AlInK2Te4 (I-42m, no. 121)
functional: PBE+D3(BJ)
enthalpy of formation: -0.76 eV atom⁻¹

rock-salt magnesium selenide (110) surface (Fm-3m, no. 225), 7.8 Å film
functional: PBEsol
conduction band minimum below the vacuum level: 3.83 eV

ordered In0.5Al1.5O3 (R3, no. 146), N_O defect (4-fold site), 16.7% N
functional: PBE
lattice constant a: 5.059 Å
unit-cell parameter c: 13.54 Å
average distance from the dopant site to its 4 nearest neighbors: 2.039 Å
relative change in volume per atom: 2.432 %

Ag2AlGaTe4 (I-4, no. 82), Co_Al defect, 1 in 4
functional: PBE
remark: doubtful
substitution energy E_sub: 1.76 eV

alpha-gallium oxide (0001) surface (R-3c, no. 167), 9.0 Å film
functional: revPBE
VBM depth below vacuum: 6.77 eV

Cs2Pb2Br3Cl3 (Fmmm)
functional: PBEsol
theoretical band gap Eg: 1.42 eV
measured: CsPbBr1.5Cl1.5 (alloy, Pnma): band gap = 2.72 eV

romarchite (tin monoxide), V_O^{×} defect, 32-atom cell
functional: PBEsol
average DOS within approximately ±0.4 eV of the Fermi level: 0.059 states/eV per atom

N3Nb2Ta (010) surface (Amm2, no. 38), 7.4 Å film
functional: rev-vdW-DF2
vacuum work function: 4.51 eV

Ge3SnSi2N8 (Pm)
functional: vdW-DF-C09
mixing energy relative to Ge3Si3N8 and Ge3Sn3N8 in the Pm structure: 32.11 meV atom⁻¹

ordered Cd0.5Zn0.5O (11-20) surface (P3m1, no. 156), 13.5 Å film
functional: r2SCAN
VBM depth below vacuum: 5.69 eV

OSeZr (001) surface (P213, no. 198), 5.8 Å film
functional: PBEsol
VBM depth below vacuum: 5.27 eV

Co2Pd4Si3 (010) surface (Amm2, no. 38), 10.3 Å film
functional: PBE
remark: doubtful: it includes the strain energy of another functional's geometry
surface energy: 2.00 J m-2